First-principles data

* TaMoSi (P-62m): DFT (PBEsol) volume 15.1 Å³ per atom
* Mn2Pd12BiSb (I4/mmm), no spin: r2SCAN meta-GGA volume 15.4 Å³ per atom
* crystalline borazine (BH<sub>2</sub>N), under 1.5 GPa pressure: PET-MAD-S 1.6+D3(BJ) (machine-learned potential) volume 8.4 Å³ per atom [measured: BH2N (P43212) at ambient pressure: volume 10.14 Å³/atom (diffraction)]
* CdRuNi2C (P4/mmm): HSE06 hybrid DFT volume 11.9 Å³ per atom
* As<sub>4</sub>CdGe<sub>2</sub>Zn (I-4): HSE06 hybrid DFT volume 24.0 Å³ per atom
* Ir<sub>7</sub>Ni (Fm-3m), +3% uniaxial deformation along [110]: PET-OMat-S (machine-learned potential) volume 14.4 Å³ per atom
* D023 MnPd<sub>3</sub>, +1% isotropic strain within the (100) plane: CHGNet 0.3.0 (machine-learned potential) volume 15.2 Å³ per atom [measured: unstrained MnPd3 (I4/mmm): volume 14.83 Å³/atom (diffraction)]
* GeOSr<sub>3</sub> (Pnma), -0.75% isotropic strain within the (001) plane: r2SCAN meta-GGA volume 25.6 Å³ per atom [measured: unstrained GeOSr3 (Pnma): volume 25.73 Å³/atom (diffraction)]
* CdGeS<sub>4</sub>Tl<sub>2</sub> (I-42m): MACE-MPA-0 (machine-learned potential) volume 26.3 Å³ per atom
* AsIn<sub>2</sub>P (P3m1): GFN1-xTB (tight binding) (remark: doubtful: it relaxed to a cell whose proportions differ from the given one's by over 8%) volume 19.9 Å³ per atom
* WAlS4 (Pmmm): PET-OMAD-S (machine-learned potential) volume 18.4 Å³ per atom
* In<sub>6</sub>NP<sub>2</sub>Ti<sub>6</sub> (C2/m): PET-OMat-S (machine-learned potential) volume 19.4 Å³ per atom